DFT (r2SCAN) run on anti-Th3P4-type La4Sb3 finished: bulk modulus = 58 GPa
DFT (r2SCAN) run on PuNi3-type NdIr3 finished: volume = 18.2 Å³/atom
r²SCAN+U run on Mo2O4(PO4) in P2_12_12_1, orthorhombic finished: shear modulus = 66 GPa, Young's modulus = 148 GPa
DFT (r2SCAN) run on strontium calcium phosphide (Sr2CaP2) in Cmc2_1, orthorhombic, (150) facet finished: surface energy = 0.73 J/m2
the study of doping limits (r²SCAN+rVV10, against HSE06's band edges) run on BiSbS3 in Pnma, orthorhombic finished: p-type doping limit above the valence-band top = 0.30 eV, n-type doping limit below the conduction-band bottom = 0.35 eV
r²SCAN+rVV10 run on Y2SiSe in R-3m, rhombohedral, neutral vacancy on the Se sublattice (V_Se), in the selenium-rich limit finished: defect formation energy = 5.05 eV
DFT (LDA) run on AlB2-type tantalum diboride, (10-11) facet finished: work function = 4.75 eV; vs measured: TaB2 (P6/mmm): work function = 4.06 eV (extrapolated to 0 K from linear high-temperature dependence)
a hydrogen-like model (on r²SCAN's band mass) run on Ag2CuAsO4 in P1, interstitial H (remark: a hydrogen-like estimate) finished: defect's donor level, below the conduction-band bottom = 0.11 eV, defect's deepest level, from the nearer band edge = 0.11 eV
band alignment (HSE06, as a correction to r²SCAN+rVV10) run on ZnGeAsP in I2_12_12_1, orthorhombic, (110) facet (remark: about 0.4 eV less on a face of like energy) finished: limiting barrier from CdTe by HSE06 = -0.30 eV, barrier for holes from CdTe by HSE06 at the most stable face = -0.30 eV
DFT (r2SCAN) run on samarium gallium sulfide (Sm3GaS6) in Pnnm, orthorhombic finished: volume = 21.4 Å³/atom
r²SCAN, calibrated run on FeCo3B4 in Pm, element: Fe finished: isomer shift of ⁵⁷Fe = 0.24 mm/s
r²SCAN+rVV10 run on zinc-blende aluminium arsenide in F-43m, cubic finished: volume = 22.7 Å³/atom; vs measured: volume = 22.67 Å³/atom (diffraction)
DFT (r2SCAN) run on Fe3Pd4 intermetallic in C2/m, monoclinic finished: shear modulus = 50 GPa, Young's modulus = 137 GPa
DFT (r2SCAN) run on Pd4Zn intermetallic in R-3m, rhombohedral, (01-15) facet finished: surface energy = 1.39 J/m2
r²SCANh run on scandium molybdenum oxide (Sc2MoO6) in P4_2/mnm, tetragonal finished: theoretical band gap = 2.93 eV
DFT (r2SCAN) run on calcium titanium oxide (Ca2Ti3O8) in C2/m, monoclinic finished: volume = 12.3 Å³/atom
r²SCAN+rVV10 run on AgAl31Sb8As24 in R3m, rhombohedral finished: energy of formation = -0.44 eV/atom
r²SCANh run on Ba24Ge7SiO40 in I-4m2 finished: volume = 17.1 Å³/atom
DFT (r2SCAN) run on Hf2RuOs intermetallic in Fm-3m, cubic finished: bulk modulus = 221 GPa
DFT (r2SCAN) run on ZrCoNi intermetallic in Imma, orthorhombic, (110) facet finished: adsorption energy of H2O by r2SCAN = -1.11 eV, adsorption energy of NH3 by r2SCAN = -1.28 eV, adsorption energy of H2O less that of NH3 by r2SCAN = 0.174 eV
derived from HSE06, and from the study of doping limits (r²SCAN+rVV10, against HSE06's band edges) run on ZnGeSbAs in Cc finished: span between the two doping limits = 0.96 eV
hybrid DFT (HSE06) run on Zn2GeTe4 in I-4, tetragonal finished: theoretical least direct gap = 1.17 eV, theoretical band gap with spin-orbit coupling = 0.68 eV
r²SCAN+rVV10 run on ZnSiAsP in I212121 finished: mean electron mass = 0.40 m_e
DFT (r2SCAN) run on SrCu4Al2 intermetallic in I4/mcm, tetragonal finished: energy of formation = -0.24 eV/atom
r²SCAN+rVV10 run on terbium selenide (Tb4Se3) in R-3m, rhombohedral finished: shear modulus = 37 GPa, Young's modulus = 95 GPa
HSE06+D3 run on AgHg2InTe4 in I-42m finished: net moment = 0.00 μB/atom
hybrid DFT (HSE06) run on silver sulfide (Ag2S3) in Fdd2, orthorhombic finished: theoretical band gap = 1.71 eV
r²SCAN+rVV10 run on TiPt2Cu in I4/mmm, (110) surface finished: work function = 4.61 eV
DFT (r2SCAN) run on Ag8Au(BC4N4)7(CN)4 in Cm, monoclinic finished: energy of formation = 0.35 eV/atom
DFT (r2SCAN) run on HgIn4As4Se in R3m, rhombohedral finished: density = 6.01 g/cm³, energy above competing phases = 5 meV/atom, cohesive energy = 2.77 eV/atom
DFT (r2SCAN) run on CaCu5-type YFe5 finished: shear modulus = 60 GPa, Young's modulus = 155 GPa
DFT (r2SCAN) run on titanium tantalum nitride (TiTaN) in P3m1, trigonal, (01-11) facet (remark: on the TiN side of (01−11), C next to Ta and Ti, O to Ti, at a higher saddle than the lowest, with the bond at 1.30 Å) finished: transition-state energy for splitting CO2 in r2SCAN = -1.94 eV